Simulation summary

Ba2ZnTeO6 [R-3m]; DFT-HSE06; computed band gap 3.84 eV [measured: band gap = 3.52 eV (12-layer polytype, powder, UV-visible absorption)]